{"compound": "CdHfO3", "space_group": "Cmcm, No. 63", "method": "GGA-PBE", "enthalpy of formation [eV/atom]": -2.37}
{"compound": "BaO", "space_group": "R3m, No. 160", "method": "r²SCAN", "high-frequency dielectric constant": 3.88, "lowest zone-centre optical mode frequency [1/cm]": -18, "highest zone-centre phonon wavenumber with the longitudinal-optical (LO) correction [1/cm]": 504, "lab value": "BaO (Fm-3m): electronic permittivity = 3.83"}
{"compound": "MoTe2O7", "space_group": "Pmn21, No. 31", "method": "G₀W₀@r2SCAN (with r2SCAN's spin-orbit coupling added)", "computed lowest direct G₀W₀ quasiparticle gap including SOC [eV]": 4.72, "computed minimum direct gap minus fundamental gap from G0W0 with spin-orbit coupling [eV]": 0.27}
{"compound": "PdZnBi", "space_group": "F-43m, No. 216", "method": "GGA-PBEsol", "mass density [g/cc]": 10.13, "DOS(E_F) [per eV per atom]": 0.35}
{"compound": "Ni3InAs", "space_group": "P-6m2, No. 187", "method": "a learned potential, Reuss's bound at 300 K, on a structure that the potential relaxed and DFT didn't", "bulk modulus in the Reuss approximation at room temperature computed with a machine-learned force field [GPa]": 133.8}
{"compound": "SnB2O3F2", "space_group": "P31m, No. 157", "method": "DD-RSH-CAM with spin-orbit coupling", "computed DD-RSH-CAM direct–fundamental gap difference E_g,dir − E_g [eV]": 0.21}
{"compound": "Rb2HgO2", "space_group": "I4/mmm, No. 139", "method": "r²SCAN", "static dielectric constant": 6.4}
{"compound": "RaTeI", "space_group": "P4bm, No. 100", "method": "r2SCAN+rVV10", "computed Kane energy E_P of the lowest direct interband transition [eV]": 0.12}